Computed values

Q: What does TM give for Li2SrSnTe2Se2 [Fmm2]?
A: The cell volume per atom is 27.4 Å³ per atom.

Task: estimate the DFT (r2SCAN) result for Ba2LaNbO6 [C2/m].
Answer: cell volume per atom 16.2 Å³ per atom
As measured, it has a volume of 16.10 Å³/atom (diffraction).